Simulation summary

Q: What does PET-OMat-S (machine-learned potential) give for cubic Cs$_3$Sb in Fm$\bar{3}$m (under uniaxial strain of -2% in the [110] direction)?
A: The volume is 50.9 Å³ per atom.

Task: estimate the r2SCAN result for CsCu$_2$I$_3$ in Cmcm.
Answer: volume 36.5 Å³ per atom
Experimentally, it has a volume of 35.30 Å³/atom (diffraction).

Q: What does PET-MAD-S 1.6 (machine-learned potential) give for HfSn$_3$O$_8$ in I$\bar{4}$2m?
A: The volume is 11.4 Å³ per atom.

Task: estimate the rSCAN result for SrAl$_2$TiO$_6$ in R32 (at 5 GPa).
Answer: volume 9.8 Å³ per atom

Q: What does LDA give for ordered Al$_{0.5}$Ga$_{0.5}$N in P3m1?
A: The volume is 10.7 Å³ per atom.

Q: What does MACE-MPA-0 (machine-learned potential) give for NbZr$_2$SiO$_8$ in P$\bar{4}$m2?
A: The volume is 10.9 Å³ per atom.

Task: estimate the SevenNet-l3i5 (machine-learned potential) result for SnGeSeTe in Cm.
Answer: volume 28.4 Å³ per atom

Task: estimate the PET-OMat-S (machine-learned potential) result for TiCo in Pm$\bar{3}$m (ε$_{biax}$ = +1.5% in the (001) plane).
Answer: volume 13.5 Å³ per atom

Task: estimate the PBEsol result for AgAsSe2 in R-3m (at 0.5 GPa).
Answer: volume 20.4 Å³ per atom
Experimentally, AgAsSe2 (R-3m) at ambient pressure has a volume of 22.54 Å³/atom (diffraction).

Task: estimate the PBEsol result for Ti3MoSi4 in Pmmm (-2.25% biaxial strain in the (010) plane).
Answer: volume 13.9 Å³ per atom

Task: estimate the LDA result for cubic BiF$_3$ (input cell with Fm-3m symmetry).
Answer: volume 11.3 Å³ per atom
In experiments on it, the volume is 12.10 Å³/atom (295 K, diffraction).

Task: estimate the LDA result for Ag2YInSe4 in I-4.
Answer: volume 27.4 Å³ per atom

Task: estimate the MACE-MPA-0 (machine-learned potential) result for FeCoNi in P3m1 (under uniaxial strain of -2% in the [0001] direction).
Answer: volume 11.2 Å³ per atom

Q: What does PET-OMat-S (machine-learned potential) give for CoAl in P213?
A: The volume is 12.1 Å³ per atom.

Task: estimate the rVV10 result for NbPtS2Se2 in C2/m.
Answer: volume 22.1 Å³ per atom

Task: estimate the PBE result for ordered Sn$_{0.5}$Ge$_{0.5}$Te in P4/mmm.
Answer: volume 30.5 Å³ per atom